First-principles data

tetragonal BaZrIn6 (P4/mmm, tetragonal) (uniaxially strained by -1% along [001]) was studied in revPBE, where its V/N equals 27.8 A^3/atom.

Within DFT-PBE, trigonal Cs3SbAsCl9 (P3m1, trigonal) is found to have a density of 3.155 g/cm³, a mean nearest-neighbour (NN) spacing of 2.805 Å, a lattice parameter a of 7.714 Å, a cell parameter along the c axis of 9.340 Å and a first-shell ⟨d⟩ at the Cl site of 2.621 Å.

rhombohedral MnFeTi2O6 (R3, rhombohedral) (at p = 4.5 GPa) was studied in SevenNet-l3i5 (machine-learned potential), where its V/N equals 10.7 A^3/atom.

Within DFT-PBEsol, rhombohedral ZrNbC2 (R-3m, rhombohedral) is found to have a V/N of 11.8 A^3/atom.

Within DFT-PBEsol, simple cubic Sn is found to have an average DOS within approximately ±0.2 eV of the Fermi level of 0.566 states/eV per atom, a mean Fermi velocity ⟨vF⟩ of 13.42 10⁵ m/s, a Voigt–Reuss–Hill shear modulus of 13.57 GPa, a Hill Young's modulus EH of 37.62 GPa, an elastic constant C11 of 128.7 GPa and an elastic constant C12 of 18.17 GPa. When Sn (I41/amd) is measured, the shear modulus is 18 GPa. When Sn (β, I41/amd) is measured, the Young's modulus is 49.9 GPa (293 K).

monoclinic TaNbCN (Pm, monoclinic) was studied in DFT-PBE, where its V/N equals 13.7 A^3/atom.

Within DFT-PBEsol, TaCuAl2 (I4/mmm) (on the lattice of TaTiAl2) (remark: without LO-TO splitting) is found to have a highest optical phonon frequency at Γ of 290 cm^-1.

Within DFT-PBE, Li3FeN2 (Ibam) (at 4 GPa) is found to have a magnetic moment per atom of 0.14 μ_B/atom.

Within DFT-PBEsol, tetragonal Ba2S3 (I41md, tetragonal) (uniaxially strained by +3% along [001]) is found to have a V/N of 27.7 A^3/atom.

Within DFT-PBEsol, rhombohedral ordered MnS0.5Se0.5 (R-3m, rhombohedral) ((11-20) biaxial strain, ε = +3.6%) (remark: not the ground state) is found to have a cell parameter along the c axis of 18.23 Å, a density of 5.357 g/cm³, a mean nearest-neighbour (NN) spacing of 2.523 Å, a minimum first-shell distance around Mn of 2.489 Å, a longest center-to-vertex distance in the Mn coordination polyhedron of 2.697 Å and a lattice strain Δd/d0 of the (11-20) planes of -2.092 %.

Within DFT-PBEsol, Ta3Nb2VN6 (P-6) is found to have an average DOS within approximately ±0.4 eV of the Fermi level of 0.163 states/eV per atom.

Within DFT (LDA), rhombohedral InAlO3 (R3c, rhombohedral) (uniaxially strained by -0.75% along [1-100]) is found to have a conduction-band effective mass of 0.30 m₀.

Within PBEsol+D3(BJ), hexagonal SiO2 (P6322, hexagonal) (at p = 4 GPa) is found to have a computed minimum direct energy gap of 5.891 eV. In the lab, SiO2 (P42/mnm) at ambient pressure shows an optical gap of 8.75 eV (single crystal, 290 K, optical absorption threshold).

YLuTa2O8 (P2) was studied in SevenNet-l3i5 (machine-learned potential), where its B0 equals 79 GPa.

tetragonal ordered SrHf0.5Ti0.5O3 (I4/m, tetragonal) was studied in DFT-r2SCAN (remark: doubtful), where its conduction-band effective mass equals 0.82 m₀.

Within DFT-PBEsol, rhombohedral Co3PtSi4 (R3, rhombohedral) is found to have a density of 8.763 g/cm³, a mean nearest-neighbour (NN) spacing of 2.342 Å, a lattice parameter a of 6.350 Å, a cell parameter along the c axis of 7.883 Å and an average nearest-neighbor distance at the 13-coordinate Pt site of 2.611 Å.